compound, symmetry, case, lab value, theory, remark, result
tetragonal ordered Ga0.25Al0.75P0.5Sb0.5, No. 115, "+3% biaxial strain in the (001) plane, other dimensions held", -, GGA-PBE, -, nearest-neighbor distance averaged over all atoms 2.564 Å; shortest center-to-vertex distance in the Al coordination polyhedron 2.489 Å; longest Al bond length in the first coordination shell 2.690 Å
2H-WSe2, P63/mmc, -2.4% biaxial strain in the (0001) plane, unstrained WSe2 (P63/mmc): band gap 1.2 eV (indirect), GW (G0W0@PBE), -, computed band-gap energy 1.28 eV
Zn4SSeTe2, P3m1, -, -, r2SCAN meta-GGA, -, ΔHf -0.68 eV per atom
monoclinic ordered In0.5Ga1.5O3, No. 8, "+2.4% uniaxial strain along [001], other dimensions held", "In0.5Ga1.5O3 (alloy, monoclinic beta-Ga2O3 type (dominant), C2/m): band gap 4.55 eV (film)", HSE06@PBE, -, computed minimum direct band gap 3.159 eV
Al2AsSb, F-43m, -, -, DFT-LDA, doubtful: it includes the strain energy of another functional's geometry, ΔHf -0.27 eV per atom
rhombohedral Cd5Hg2S7, No. 160, -, -, GGA-PBEsol, -, hole conductivity effective mass (directional harmonic mean) 0.160 mₑ
AlB3N4, Imm2, -, -, PBE+D3(BJ), -, cell volume per atom 10.3 Å³ per atom
RbBiS2, R-3m, -, -, GGA-PBE, -, D_calc 5.047 g/cm^3; nearest-neighbor distance averaged over all atoms 2.998 Å; lattice parameter along the a axis 4.195 Å; c 23.22 Å; mean distance d_avg of the 3 nearest atoms from the S site 2.882 Å
orthorhombic WFe2B3, No. 63, -, -, r2SCAN meta-GGA, -, density of states within about 0.4 eV of the Fermi energy 0.686 states/eV per atom
cubic FeCo3, No. 221, -, -, EAM (force field), without LO-TO splitting, top zone-centre optical mode 309 cm⁻¹
tetragonal Sr3Zr3In2N2, No. 115, -, -, GGA-PBEsol, -, ΔHf -0.61 eV per atom
trigonal CSn2SiO8, No. 156, -, -, PW91, -, average electron effective mass 0.42 mₑ
orthorhombic HfSnSe4, No. 74, -, -, HSE06 hybrid DFT, -, computed band-gap energy 0.31 eV
rhombohedral CaMg, No. 166, C2/m order, -, GGA-PBEsol, -, density of states within about 0.4 eV of the Fermi energy 0.944 states/eV per atom
half-Heusler DyPtBi, -, "+1% biaxial strain in the (001) plane, other dimensions held", -, r2SCAN meta-GGA, "doubtful: the cells may be in different spin or electronic states, so their differences needn't come from the stated change", density of states within about 0.2 eV of the Fermi energy 0.908 states/eV per atom; ⟨vF⟩ 1.217 10⁵ m/s; degree of spin polarisation around EF -79.44 %; max. atomic spin moment ms 4.851 μ_B
trigonal TaWS2Se2, No. 156, -, -, LDA (VWN), -, density of states within about 0.2 eV of the Fermi energy 0.440 states/eV per atom